- V$_2$O$_3$(OH) (Pmc2$_1$, No. 26): r²SCAN+U+rVV10 cell volume per atom 10 A^3/atom
- Te$_3$SeO$_8$ (P-1, No. 2): r²SCAN+D4 cell volume per atom 15 A^3/atom [measured: volume = 14.64 Å³/atom (diffraction)]
- MnHf$_2$Te$_2$ (I4/mmm, No. 139), no spin: r²SCAN+rVV10 cell volume per atom 22 A^3/atom
- Cu$_2$AlBS$_4$ (I-4, No. 82): PBE cell volume per atom 16 A^3/atom
- LiMg$_2$InTe$_4$ (Pmn2$_1$, No. 31): r²SCAN+rVV10 formation energy -0.9 eV/atom
- Ba2NiOsO6 (Fm-3m): r²SCAN+U cell volume per atom 13 A^3/atom [measured: Ba2NiOsO6 (P-3m1): volume = 13.36 Å³/atom (diffraction)]
- CsK$_2$P (Fm-3m, No. 225): r2SCAN density 3.01 g/cc, energy relative to competing phases 18 meV per atom, E$_{coh}$ 1.76 eV/atom
- Li$_2$Mn$_2$OSe$_2$ (I4/mmm, No. 139): r²SCAN+rVV10 magnetization M 0.0 Bohr magnetons per atom
- Ba2Pt3H12 (I4/mmm): r2SCAN magnetization M 0.0 Bohr magnetons per atom
- Na$_2$Ni$_3$O$_6$ (C2/m, No. 12): r2SCAN cell volume per atom 10 A^3/atom
- NiRe$_2$O$_8$ (C2/m, No. 12): r²SCAN+rVV10 density 5.95 g/cc, energy relative to competing phases -89 meV per atom
- Na2CrN2 (Ibam): r2SCAN density 3.17 g/cc, energy relative to competing phases 31 meV per atom, E$_{coh}$ 3.51 eV/atom
- CsCoO2 (C2): r²SCAN+U density 5.15 g/cc, energy relative to competing phases 30 meV per atom
- CuNiMnO$_4$ (Imma, No. 74): r²SCAN+U cell volume per atom 10 A^3/atom
- ZrSiTe (P-3m1, No. 164): r²SCAN+rVV10 formation energy -0.8 eV/atom
- PdIn3 (Cmcm): r2SCAN magnetization M 0.0 Bohr magnetons per atom
- K2PtCl6-type K$_2$SiH$_6$: r2SCAN calculated E$_g$ 2.5 eV
- GdTiSbO$_6$ (P312, No. 149): r2SCAN shear modulus G 70 GPa, elastic modulus 184 GPa
- VO(PO$_4$)·H$_2$O (P2$_1$, No. 4): r²SCAN+D4 formation energy -2.0 eV/atom [measured: VOPO4(H2O) (phase not stated): formation enthalpy = -1954.3 kJ/mol (298 K)]
- CuTi$_2$TaS$_6$ (P-31m, No. 162): r²SCAN+rVV10 magnetization M 0.0 Bohr magnetons per atom
- Eu$_2$O$_2$Br (P-3m1, No. 164): r2SCAN (remark: the magnetic order is undecided) maximum on-site magnetic moment 6.31 μ_B, volume magnetization μ$_{0M}$ 1.50 T, absolute spin polarisation at the Fermi level 100 %, E(lowest non-FM order) − E(FM) 3 meV per magnetic atom
- Sr$_2$BiScO$_6$ (P2$_1$/c, No. 14): HSE06 calculated smallest direct band-gap energy E$_g$,dir 3.79 eV
- KZn₂Sb₂ (I4/mmm, no. 139): PBEsol with the coupling to phonons electronic specific heat coefficient γ 3.47 mJ/(mol K²)
- TlICl4 (Cccm): r2SCAN magnetization M 0.0 Bohr magnetons per atom